Compound; Space group; Case; Theory; Remark; Result; lab value
Fe2RuOsP8; C2/m; uniaxial strain ∥ [001]: +1%; DFT (PBEsol); -; volume 13.5 Å³ per atom; -
Al2CuRu3; P3m1; -; AM05; -; density of states within about 0.2 eV of the Fermi level 0.878 states/eV per atom; -
Mg4SnSe2Te3; R3m; -; hybrid DFT (HSE06); -; electron effective mass 0.23 electron masses; -
K2H2S; C2/c; -; GW (G0W0@r²SCAN); -; calculated smallest direct gap 6.247 eV; -
SnSrBaO4; Cmcm; -; rigid-ion Morse (force field); -; bulk modulus 104 GPa; -
Cu3AsS4; P-43m; uniaxial strain ∥ [110]: +1%; hybrid DFT (HSE06); doubtful; calculated band gap 0.37 eV; unstrained Cu3AsS4 (Pmn21): band gap 1.24 eV
ordered CsAlSe0.5S1.5; Pm; -; DFT (PBEsol); -; electron effective mass 0.36 electron masses; -
RbCsSbF5; Amm2; (100) in-plane biaxial strain of -1.6%; DFT (r2SCAN); -; "lattice constant a 7.063 Å; lattice constant b 6.452 Å; lattice constant c 13.93 Å; density 4.553 g/cm³; mean distance to the nearest neighbour 2.269 Å; shortest distance from Rb to its first shell of neighbours 2.819 Å"; -
AuFe4Zr; F-43m; (001) in-plane biaxial strain of -0.5%; DFT (r2SCAN); -; lowest optical phonon at the zone centre (negative if imaginary) 115.7 cm⁻¹; -
Hf2SrPb2O7; I4/mmm; -; PET-MAD-S 1.6 (machine-learned potential); without LO-TO splitting; highest zone-center phonon 740 cm⁻¹; -
SnAgCu; R-3m; -; PET-MAD-S 1.6 (machine-learned potential); -; lowest optical phonon at the zone centre (negative if imaginary) 35.26 cm⁻¹; -
ordered SrS0.25Se0.75; Pmmm; -; DFT (r2SCAN); -; hole mass (harmonic mean over directions) 0.494 m_e; -
Ta2Mo2CN3; Pm; -; DFT (PBEsol); -; bulk modulus 366 GPa; -
Ta3NbPt4; Fmm2; -; PET-OMAD-S (machine-learned potential); -; volume 15.9 Å³ per atom; -
AgRbAsCl6; C2; in the KAgAsCl6 lattice; SevenNet-l3i5 (machine-learned potential); -; lowest optical phonon at the zone centre (negative if imaginary) 10.56 cm⁻¹; -
LuKPo2; P6_3/mmc; -; vdW-DF-C09; -; lowest optical phonon at the zone centre (negative if imaginary) 20.44 cm⁻¹; -
AlPd2Zr; Immm; -; DFT (r2SCAN); -; calculated band gap 0.00 eV; AlPd2Zr (Heusler, Fm-3m): band gap 0 eV (a metal, no gap)
WMo4Ta; Amm2; -; r²SCAN+SOC; -; volume 16.0 Å³ per atom; -
GeClBr; C2/m; at p = 4 GPa; r²SCAN+rVV10; without LO-TO splitting; highest zone-center phonon 255 cm⁻¹; -
VGe2; I4/mmm; strained +1.8% in shear between [001] and [110]; DFT (PBEsol); -; lowest optical phonon at the zone centre (negative if imaginary) 172.7 cm⁻¹; -
Tl3KFr2Cl6; Amm2; -; DFT (r2SCAN); -; formation energy -1.65 eV per atom; -
SnIn3; Pm-3m; -; BEEF-vdW; -; formation energy 0.01 eV per atom; -
Pt6AuAs; Fm-3m; on the lattice of Pt6AuSb; DFT (PBEsol); -; density of states within about 0.2 eV of the Fermi level 0.982 states/eV per atom; -
FeMnNb4Ta4; Cmmm; uniaxial strain ∥ [010]: +2.4%, transverse dimensions constant; hybrid DFT (HSE06); -; calculated band gap 0.00 eV; -